{"formula": "Ni9Si4B2", "sg": "I-42m, No. 121", "xc": "r2SCAN", "permittivity at 633 nm (ε1)": 1.3, "permittivity at 633 nm (ε2)": 20}
{"formula": "Tl2NpI4Br2", "sg": "C2/m, No. 12", "xc": "r2SCAN+U", "formation energy [eV/atom]": -1.1}
{"formula": "Cs4SrH6", "sg": "R-3c, No. 167", "xc": "r2SCAN+rVV10", "mean Bader basin volume (Cs) [Å³]": 41.2, "mean Bader basin volume (Sr) [Å³]": 19.8, "mean Bader basin volume (H) [Å³]": 18.4}
{"formula": "Ag3InGa8Se14", "sg": "Cm, No. 8", "xc": "r2SCAN+rVV10", "electrons per atom (filled shells, Ag 4d)": 9.8, "band centre from the valence band top (filled shells, Ag 4d) [eV]": -3.05, "electrons per atom (filled shells, In 5s)": 1.9, "band centre from the valence band top (filled shells, In 5s) [eV]": -2.87, "electrons per atom (filled shells, In 5p)": 0.8, "electrons per atom (filled shells, Ga 4s)": 1.0}
{"formula": "La4Sn2Bi", "sg": "I-42d", "xc": "r2SCAN", "log moment slope with log volume": 4.19, "hydrostatic bulk modulus [GPa]": 49.4}
{"formula": "Nd2Mn3Cu9As7", "sg": "P-6", "xc": "r2SCAN", "volume [Å³/atom]": 16, "expt.": "volume = 16.05 Å³/atom (173 K, diffraction)"}
{"formula": "NbCo7", "sg": "Fm-3m", "xc": "r2SCAN", "volume [Å³/atom]": 12}
{"formula": "Tl4SnSe3", "sg": "I4/mcm, No. 140", "xc": "r2SCAN+rVV10", "colour CIELAB (L*)": 76, "colour CIELAB (a*)": 0.00, "colour CIELAB (b*)": -4, "colour CIELAB (C*)": 4}